Computed values

Measurements on undoped Sr3V2O8 (R-3m) find a band gap of 3.45 eV (powder, 295 K, UV-visible diffuse reflectance).
Task: estimate the RS-DDH result for scandium replacing strontium (Sc_Sr) (6-fold site) in Sr₃V₂O₈ (R3̄m) (1 of 12 replaced).
Answer: computed largest energy gap near the Fermi level 3.595 eV, total magnetization of the cell 1 Bohr magnetons and maximum site-projected spin moment 0.146 Bohr magnetons

Task: estimate the HSE result for Zn₆S₂Se₃Te (Cm).
Answer: computed largest energy gap near the Fermi level 2.118 eV and computed HOMO-LUMO energy gap ΔE_HL 2.118 eV